Computed values

rhombohedral SrBi₂In₂O₇ in #155
functional: MS-PBEl
calculated band gap Eg: 3.07 eV

monoclinic Ca₂HfTaSb₄ in #10
functional: r2SCAN meta-GGA
calculated band gap Eg: 0.00 eV

AlNbO4 in F-43m, on the lattice of AlVO4
functional: HSE06 hybrid DFT
calculated band gap Eg: 6.68 eV

zinc-blende ZnSe, at 0.5 GPa
functional: DFT-LDA
calculated band gap Eg: 1.28 eV
expt.: ZnSe (cubic, F-43m) at ambient pressure: band gap = 2.8 eV

1T-platinum disulphide, +0.75% shear strain between [1-100] and [0001]
functional: GLLB-SC
calculated band gap Eg: 1.02 eV
expt.: unstrained PtS2 (P-3m1): band gap = 0.95 eV

monoclinic TiTaCu₂ in #10
functional: HISS
calculated band gap Eg: 0.00 eV

SrAl2O4 in Ama2
functional: HSE06 hybrid DFT
calculated band gap Eg: 5.57 eV
expt.: SrAl2O4 (P21): band gap = 6.5 eV

PbTi2SnO6 in R3m
functional: HSE06 hybrid DFT
remark: doubtful: the cells may differ in a second way, such as a distortion that only some of them made, so their differences needn't come from the stated change
calculated band gap Eg: 2.83 eV

monoclinic AgSn in #11
functional: HSE06 hybrid DFT
calculated band gap Eg: 0.00 eV

tetragonal Al₂Te₅ in #87, on the lattice of In2Te5
functional: PBE0-1/3
calculated band gap Eg: 2.94 eV

trigonal HfTi₂C₃ in #164, at 5 GPa
functional: optPBE-vdW
calculated band gap Eg: 0.00 eV

monoclinic TlGaSSe in #12, +3% uniaxial strain along [100]
functional: HSE06 hybrid DFT
calculated band gap Eg: 1.06 eV

hexagonal Re₃SnGe₂ in #191, on the lattice of Mn3SnGe2
functional: TM
calculated band gap Eg: 0.00 eV

L12-ordered Ni₃Co, +2.4% biaxial strain in the (001) plane
functional: HSE06 hybrid DFT
calculated band gap Eg: 0.00 eV

orthorhombic silver orthothiophosphate in #31
functional: HSEsol
calculated band gap Eg: 2.11 eV
expt.: band gap = 2.43 eV (powder, diffuse reflectance)

trigonal IrCu₃Ag₂ in #164
functional: HSE06 hybrid DFT
calculated band gap Eg: 0.00 eV